Computed values

Compound; Symmetry; Case; Method; Remark; Result; measured
BiCoO9Sr2Ti2; P3c1, trigonal; -; HSE; -; calculated band gap 4.00 eV; -
Ag10CaK; P6/mmm, hexagonal; -; r²SCAN; -; formation enthalpy -0.07 eV per atom; -
Ta2SiO6; P42/mnm; (110) surface; r²SCAN; -; WF 3.50 eV; -
Cu3GaZn2; Pmma, orthorhombic; -; r²SCAN, from the Fermi surface; -; average plasma frequency ω_p 8.14 eV; -
Be3P2; Ia-3; -; HSE; -; "calculated direct band gap 1.46 eV; volumetric mass density 2.25 g/cm^3; energy above the convex hull of competing phases 30 meV atom⁻¹"; density 2.234 g/cm³ (Mn2O3 type)
Cu4Re6S8Te3; R-3c, rhombohedral; -; r²SCAN; -; formation enthalpy -0.42 eV per atom; -
ZrN; P63/mmc; wavelength: 633, thickness: 10; GGA-PBEsol; -; "b* component in CIE L*a*b* color space 3; CIELAB chroma C*_ab 3; planar-surface α_s 52 %; luminous transmittance in daylight (10 nm film) 52 %; width of the photon-energy interval showing hyperbolic behaviour 0.15 eV; ΔR between polarizations at 633 nm 11 points"; -
cubic strontium hafnate; Pm-3m, cubic; -; r²SCANh; -; "calculated direct band gap 5.47 eV; calculated band gap including spin-orbit coupling 5.14 eV; volumetric mass density 7.50 g/cm^3; energy above the convex hull of competing phases 39 meV atom⁻¹"; "band gap 6.1 eV (cubic perovskite); SrHfO3 (Pnma): band gap 6.1 eV (film, spectroscopic ellipsometry); SrHfO3 (orthorhombic perovskite, Pnma): density 7.6 g/cm³"
As4Cu3Re3; R-3, rhombohedral; -; r²SCAN; -; bulk modulus B_0 141 GPa; -
Al6Be5O14; P21, monoclinic; -; r²SCAN; -; formation enthalpy -3.04 eV per atom; -
PbSn2Te3; Cmc21, orthorhombic; temperature: 600, bands: hse06, carriers: holes, doping: 19; r²SCAN's bands fitted to HSE06's (with spin-orbit coupling); -; SOC-included HSE06 gap of the input bands 0.42 eV; -
GaI2MgTe; R3m, rhombohedral; gap: HSE06, wavelength: 193, period: 100, width: 30, height: 150; r²SCAN+rVV10 with the gap of HSE06, with independent particles; -; "n (film, λ = 193 nm) 2.45; imaginary refractive index k of the film at 193 nm 1.75"; -
La2O2Te; I4/mmm; -; r²SCAN; -; V/N 22.5 Å³ per atom; volume 22.13 Å³/atom (diffraction)
BCoNi; Fmmm, orthorhombic; (101)-oriented surface; r²SCAN; -; surface formation energy 2.65 J m⁻²; -
As4Mg4Th; R-3m, rhombohedral; (0001)-oriented surface; r²SCAN+rVV10; -; surface formation energy 0.82 J m⁻²; -
ScSiTe3; R-3, rhombohedral; -; HSE06+D3; -; calculated band gap 1.11 eV; -
Au2InLi4Sn; P4/mmm, tetragonal; -; r²SCAN; -; "width of the photon-energy interval showing hyperbolic behaviour 0.00 eV; CIELAB chroma C*_ab 2; L* colour parameter 91; CIELAB red–green component -2; b* component in CIE L*a*b* color space -1; lowest plasma energy ħω_p over all polarisations 7.90 eV"; -
InP3RaTh; Cmcm, orthorhombic; -; r²SCAN; -; formation enthalpy -1.12 eV per atom; -
Zn4Sb2Te3; P21212; (111) surface; r²SCAN+rVV10; may be polar; surface formation energy 0.51 J m⁻²; -
MgGaON; Pca21; -; r²SCANh; -; formation enthalpy -1.70 eV per atom; -
Ba6Sr3CaGe4N12; P1; -; Meep, on r²SCAN with the gap of HSE06; -; "polarization extinction ratio (PER) of the wire grid at 193 nm 50.1 dB; transmittance of the wire-grid polariser at a wavelength of 193 nm 27 %"; -
FeMg2Nb2O8; C2/c, monoclinic; -; r²SCAN+U; the magnetic order is undecided; "maximum local magnetic moment 3.43 μB; magnetization 0.32 T; energy change from FM to the most stable non-FM ordering 0.0 meV per magnetic atom"; -
iron(III) niobate; C2/m, monoclinic; -; Boltzmann equation in r²SCAN+U; without scattering by spins; "lattice thermal conductivity anisotropy κ_max/κ_min at room temperature (r2SCAN+U, BTE) 1.58; lattice thermal conductivity along the least conductive direction at room temperature (BTE, r2SCAN+U) 7.08 W/mK; average lattice thermal conductivity at room temperature from the Boltzmann transport equation with r2SCAN+U 8.78 W/mK; average κ_lat (r2SCAN+U, 300 K, grain size 20 nm) 3.6 W/mK"; -
CsSn2I5; C2/m; -; HSE; -; calculated band gap 1.31 eV; -